Crystal; Symmetry; Case; Theory; Remark; Result; expt.
orthorhombic TiSr₂O₄; Immm; neutral Sr vacancy (V_{Sr}), referenced to the elemental phases, 35 atoms per supercell, biaxial ε∥ = -0.75% in (100); DFT (PBEsol); -; defect formation energy 8.43 eV; -
tetragonal In₅P₂As₂Sb(100) slab; I4̄m2; 4.3 Å thick layer; DFT (PBEsol); -; ionization potential 4.82 eV; -
orthorhombic HfTe₅; Cmcm; freestanding sheet, 2-layer slab; RPBE; -; computed bandgap 0.00 eV; bulk HfTe5 (Cmcm): band gap = 0.03 eV (single crystal, 185 K, ARPES)
monoclinic SnVS₄; P2/m; Sb substitutional on Sn (Sb_{Sn}), 1 in every 4 substituted; DFT-LDA; "not the ground state; doubtful: it includes the strain energy of another functional's geometry"; ΔE_sub 0.34 eV; -
tetragonal Al₄CuNiW₂; P4/mmm; neutral antisite Ni on the Cu sublattice (Ni_{Cu}), periodic cell with 32 atoms; DFT (PBEsol); -; N(E) within ~0.4 eV of EF 0.756 states/eV per atom; -
tetragonal InHg₂(100) slab; I4/mmm; 7.3 Å thick layer; LDA (VWN); doubtful: it includes the strain energy of another functional's geometry; E_surf 0.54 J/m2; -
hexagonal NbTaN₂; P6̄m2; -; DFT-LDA; -; N(E) within ~0.4 eV of EF 0.193 states/eV per atom; -
Sr4Sb4Bi3P; I4mm; -; MACE-MPA-0 (machine-learned potential); -; E_f -0.50 eV/atom; -